Task: estimate the PBE0 result for Na$_{2}$O$_{3}$Si in Cmc2$_{1}$, orthorhombic.
Answer: average volume per atom 12.9 Å³ per atom
In experiments on it, the volume is 12.58 Å³/atom (diffraction).

Q: What does r2SCAN meta-GGA give for Pt$_{2}$RhSc in P4/mmm, tetragonal?
A: The average volume per atom is 15.4 Å³ per atom.

Task: estimate the DFT (PBE) result for Lu$_{6}$RuTe$_{2}$ in P$\bar{6}$2m, hexagonal.
Answer: average volume per atom 25.3 Å³ per atom

Q: What does DFT (PBE) give for FOTi in Pmmn, orthorhombic?
A: The average volume per atom is 13.2 Å³ per atom.

Q: What does HSE06 hybrid DFT give for O$_{4}$TaTm in P2/c, monoclinic?
A: The average volume per atom is 11.9 Å³ per atom.

Task: estimate the HSE06 hybrid DFT result for AlB$_{2}$GaO$_{6}$ in R32, rhombohedral.
Answer: average volume per atom 8.2 Å³ per atom

Task: estimate the DFT (PBE) result for AuK$_{2}$P in Cmcm, orthorhombic.
Answer: average volume per atom 29.1 Å³ per atom
Experimentally, AuK2P (Cmcm) has a volume of 27.90 Å³/atom (diffraction).

Task: estimate the r2SCAN meta-GGA result for FeSb$_{3}$Zr$_{5}$ in P6$_{3}$/mcm, hexagonal.
Answer: average volume per atom 20.9 Å³ per atom

Task: estimate the r2SCAN+rVV10 result for CuSe$_{5}$V$_{3}$ in P1, triclinic.
Answer: average volume per atom 23.5 Å³ per atom

Task: estimate the r2SCAN meta-GGA result for CsHgLaTe$_{3}$ in Cmcm, orthorhombic.
Answer: average volume per atom 40.5 Å³ per atom

Q: What does r2SCAN meta-GGA give for Ba2MnV2O7 in P-421m?
A: The average volume per atom is 16.7 Å³ per atom.

Q: What does r2SCAN meta-GGA give for C$_{2}$NaO$_{6}$Y in P$\bar{6}$c2, hexagonal?
A: The average volume per atom is 12.2 Å³ per atom.